Simulation summary

PBE run on GeSi3C4 (space group Cm) finished: theoretical smallest direct gap = 2.795 eV
TPSS run on rocksalt ytterbium monoselenide (space group Fm-3m), biaxial ε∥ = +3%, (001) plane (remark: 4f levels left out) finished: theoretical smallest direct gap = 2.842 eV
PBE0+D4 run on GaCuCl4 (space group P2/m), lattice parameters set to CuAlCl4 values finished: theoretical smallest direct gap = 3.043 eV
HSE06 run on indium(I) chloride (space group Cmcm) finished: theoretical smallest direct gap = 1.567 eV
PBEsol run on BGaAl2Sb4 (space group Cm) finished: theoretical smallest direct gap = 0.223 eV
PBE run on brookite (titanium dioxide), biaxial ε∥ = +0.8%, (010) plane finished: theoretical smallest direct gap = 2.401 eV; vs expt.: unstrained TiO2 (brookite, Pbca): band gap = 3.2 eV
PBEsol+D3(BJ) run on AlInP2 (space group P-4m2), +0.5% strain applied along the [001] axis finished: theoretical smallest direct gap = 1.728 eV; vs expt.: Al0.5In0.5P (alloy, F-43m): smallest direct gap = 2.69 eV (film, 5 K)
PBEsol run on lanthanum disilicate (space group P2_1/m) finished: theoretical smallest direct gap = 4.898 eV
HSE06 run on zinc-blende GaAs (space group F-43m) finished: theoretical smallest direct gap = 1.014 eV; vs expt.: band gap = 1.43 eV (bulk)
HSEsol run on Mg2ZrTiS6 (space group R3) finished: theoretical smallest direct gap = 2.280 eV
LDA run on Si2GeSn (space group P-4m2) (remark: doubtful: the gap is so narrow that the bands may be crossed or inverted) finished: theoretical smallest direct gap = 0.187 eV
PBE+D3(BJ) run on GaCuSTe (space group I2_12_12_1), biaxial ε∥ = -0.8%, (010) plane finished: theoretical smallest direct gap = 0.259 eV
PBEsol run on AgNaO (space group I4/mmm), +2% strain applied along the [001] axis finished: theoretical smallest direct gap = 1.345 eV
HSE06@PBE run on AgTlI2 (space group I4/mcm), +1% biaxial strain in the (001) plane, other dimensions held finished: theoretical smallest direct gap = 1.863 eV
HSE06 run on In3AlSb2As2 (space group Cmm2), at a pressure of 3 GPa finished: theoretical smallest direct gap = 0.823 eV
rev-vdW-DF2 run on yttrium oxybromide, 2D slab, lattice parameters set to SbOBr values finished: theoretical smallest direct gap = 4.607 eV
PBE run on Zn5MgSe6 (space group Pmm2) (remark: doubtful: the cell isn't fully relaxed) finished: theoretical smallest direct gap = 1.226 eV
PBEsol run on yttrium oxyselenide (space group P-3m1) finished: theoretical smallest direct gap = 2.363 eV
HSEsol run on Ti2Sc2O7 (space group C2/m), +1.5% strain applied along the [100] axis finished: theoretical smallest direct gap = 5.516 eV
HSE06 run on SnTi2CdO6 (space group R3) finished: theoretical smallest direct gap = 2.854 eV
PBE0@PBE run on SnPb3Se2Te2 (space group Pm) (remark: doubtful: the step to a band edge, which was taken from another method's bands, may not hold here) finished: theoretical smallest direct gap = 1.277 eV
PBE+D3(BJ) run on Ga2TeSe (space group P-3m1) finished: theoretical smallest direct gap = 0.404 eV; vs expt.: GaTe0.5Se0.5 (alloy, monoclinic, C2/m): band gap = 1.8 eV (nanostructure, photoluminescence)
MS2 run on CaZnO2 (space group P-6m2) finished: theoretical smallest direct gap = 1.359 eV
PBE run on Mo2SSe3, 2D slab, uniaxial strain of +1% in the sheet plane, transverse to the shortest primitive vector finished: theoretical smallest direct gap = 1.424 eV
revPBE run on ZnHgTe2 (space group P-4m2) finished: theoretical smallest direct gap = 0.231 eV
LDA run on AlScLuYO6 (space group R3) finished: theoretical smallest direct gap = 4.360 eV
PBE+D3 run on GaIn3Te4 (space group P3m1) (remark: doubtful: the gap is so narrow that the bands may be crossed or inverted) finished: theoretical smallest direct gap = 0.069 eV
GW (G0W0 from PBE) run on rutile HfO2 (space group P42/mnm) finished: theoretical smallest direct gap = 5.520 eV; vs expt.: HfO2 (monoclinic, P21/c): smallest direct gap = 5.61 eV (powder, 300 K, diffuse reflectance)
HSE06@PBE run on HfZrPb2O6 (space group R3m) finished: theoretical smallest direct gap = 4.086 eV
PBE run on WSnLi2O6 (space group P4/m), at a pressure of 5 GPa finished: theoretical smallest direct gap = 2.457 eV
PBEsol run on HZO (space group Pmmn) finished: theoretical smallest direct gap = 4.298 eV
HSE06@PBE run on Rb2Mg2SbBi (space group P4mm), +1% uniaxial strain along [001] finished: theoretical smallest direct gap = 1.213 eV